{"compound": "GeIrSe", "space_group": "#14", "method": "r2SCAN", "calculated bandgap [eV]": 0.34}
{"compound": "HgIn2Se4", "space_group": "I-4", "system": "neutral In vacancy, In-rich", "method": "r²SCAN+rVV10", "formation enthalpy [eV]": 3.63}
{"compound": "Ni2Pd3Se5Te5", "space_group": "#8", "system": "(201) facet, treated as non-magnetic", "method": "r²SCAN+rVV10", "surface energy σ [J m⁻²]": 0.47}
{"compound": "Al2Si34C35O", "space_group": "Fmm2", "method": "r2SCAN", "net magnetic moment μ [Bohr magnetons per atom]": 0.00}
{"compound": "TiBO3", "space_group": "C2/c", "method": "r²SCAN+U", "remark": "the magnetic order is undecided", "net magnetic moment μ [Bohr magnetons per atom]": 0.20}
{"compound": "LaVO4 (lanthanum orthovanadate)", "space_group": "#14", "system": "treated as non-magnetic", "method": "r²SCAN+rVV10", "mean atomic volume [Å3/atom]": 13.8, "measured": "LaVO4 (P21/c): volume 13.90 Å³/atom (293 K, diffraction)"}
{"compound": "GeO6Pa2", "space_group": "#11", "method": "r²SCAN+rVV10", "calculated bandgap [eV]": 1.12}
{"compound": "AlAtPo", "space_group": "#62", "method": "r²SCAN+rVV10", "net magnetic moment μ [Bohr magnetons per atom]": 0.00}
{"compound": "BiCaMoNaO6", "space_group": "#4", "system": "(101) facet", "method": "r2SCAN", "VBM depth below vacuum [eV]": 6.25}
{"compound": "O4RuTa", "space_group": "#109", "method": "r2SCAN", "mean atomic volume [Å3/atom]": 11.2}
{"compound": "Al6BrLiSb6", "space_group": "#31", "method": "r²SCAN+rVV10", "net magnetic moment μ [Bohr magnetons per atom]": 0.00}
{"compound": "La2Ni4ScTh", "space_group": "#6", "method": "r2SCAN", "ΔEf [eV per atom]": -0.32}
{"compound": "Be2GeSiN4", "space_group": "I-4", "method": "r2SCAN", "bulk modulus [GPa]": 223}
{"compound": "NaLiSc2Hf4S12", "space_group": "C2/m", "method": "r2SCAN", "ΔEf [eV per atom]": -1.90}
{"compound": "BeHfSi", "space_group": "#194", "method": "r2SCAN", "volumetric mass density [g/cm3]": 8.52, "signed distance to the hull of all other phases (positive above) [meV/atom]": -89, "cohesion energy [eV per atom]": 5.63, "DOS at EF [per eV per atom]": 0.12}
{"compound": "Ti2CN", "space_group": "P4/nmm", "system": "(110) surface, slab: large", "method": "r2SCAN", "r2SCAN-calculated hydrogen adsorption energy ΔE_H [eV]": 0.02}
{"compound": "AlBr2I2Na2Pd5", "space_group": "#139", "method": "r2SCAN", "ΔEf [eV per atom]": -0.88}
{"compound": "C3Hf2N2TiZr2", "space_group": "#12", "method": "r2SCAN", "ρλ [10⁻¹⁶ Ω m²]": 13.3, "resistivity–mean free path product along the most favorable axis [10⁻¹⁶ Ω m²]": 11.3, "resistivity × electron MFP, worst axis [10⁻¹⁶ Ω m²]": 15.1, "net transport spin polarization along the majority-spin direction [%]": 0.00}
{"compound": "HfK8Nb7O24", "space_group": "#160", "system": "(10-11) facet", "method": "r2SCAN", "surface energy σ [J m⁻²]": 0.76}
{"compound": "Al2Ti", "space_group": "#12", "method": "PBEsol", "volumetric mass density [g/cm3]": 3.61, "signed distance to the hull of all other phases (positive above) [meV/atom]": 25, "DOS at EF [per eV per atom]": 0.43, "measured": "Al2Ti (I41/amd): density 3.512 g/cm³ (X-ray density)"}
{"compound": "AlB17Mg12O39", "space_group": "#82", "method": "HSE06", "calculated bandgap [eV]": 6.64}
{"compound": "Ca2PtSi", "space_group": "#63", "method": "r2SCAN", "shear modulus G [GPa]": 30, "E [GPa]": 79}
{"compound": "Ba6Ca4V6O25", "space_group": "P-3", "method": "r2SCAN", "bulk modulus [GPa]": 71}
{"compound": "Ca2FeAlO5 (C4AF)", "space_group": "#26", "system": "(010) facet, on: anion", "method": "r²SCAN+U", "H adsorption energy at an anion site [eV]": -1.37}
{"compound": "CuHfKTe3", "space_group": "#63", "method": "r²SCAN+rVV10", "shear modulus G [GPa]": 20, "E [GPa]": 49}
{"compound": "CdLi2Se4Si", "space_group": "#4", "method": "r²SCAN+rVV10", "calculated bandgap [eV]": 2.87}
{"compound": "AsCuRb2", "space_group": "#63", "method": "r2SCAN", "ΔEf [eV per atom]": -0.41}
{"compound": "Mn2Co8Ir10B", "space_group": "P-6m2", "method": "r2SCAN", "net magnetic moment μ [Bohr magnetons per atom]": 0.00}
{"compound": "Al2Ca2Cd15O32Si6", "space_group": "#2", "method": "r²SCAN, harmonic", "lowest optical phonon frequency ω_opt(Γ) in r2SCAN (< 0 if imaginary) [cm-1]": 41, "r2SCAN wavenumber of the highest optical mode at Γ excluding the non-analytical term [cm-1]": 934, "min. cell-doubling phonon freq. (r2SCAN, imaginary as negative) [cm-1]": 33, "r2SCAN most negative phonon frequency (0 if no imaginary modes) [cm-1]": 0, "upper limit of the r2SCAN phonon spectrum [cm-1]": 967, "first moment of the normalized r2SCAN phonon density of states [cm-1]": 369}
{"compound": "GeNa3Se2Te", "space_group": "#14", "method": "r²SCAN+rVV10", "ΔEf [eV per atom]": -0.93}
{"compound": "La5NSe4", "space_group": "#2", "method": "r2SCAN", "volumetric mass density [g/cm3]": 6.45, "signed distance to the hull of all other phases (positive above) [meV/atom]": 36, "cohesion energy [eV per atom]": 5.53, "DOS at EF [per eV per atom]": 0.51}
{"compound": "D023 MnPd3", "space_group": "I4/mmm", "system": "(114) surface", "method": "BEEF-vdW, on RPBE's structures", "ΔE_ads of H* (DFT, BEEF-vdW) [eV]": -0.25, "BEEF-vdW adsorption energy of CO [eV]": -1.66, "ΔE_H* − ΔE_CO* (BEEF-vdW) [eV]": 1.41}